{"formula": "Ti4SiN2", "sg": "Cmcm", "xc": "GGA-PBEsol", "bulk modulus [GPa]": 209}
{"formula": "CsAu3Te3", "sg": "Pm-3n", "case": "(211) surface", "xc": "r2SCAN+rVV10", "surface energy [J/m2]": 0.29}
{"formula": "HoTe", "sg": "Pm-3m", "xc": "r2SCAN+rVV10", "volume [Å³/atom]": 26.2, "observed": "HoTe (Fm-3m): volume = 27.67 Å³/atom (diffraction)"}
{"formula": "CaInN", "sg": "P4/nmm", "xc": "r2SCAN+rVV10", "volume [Å³/atom]": 18.0}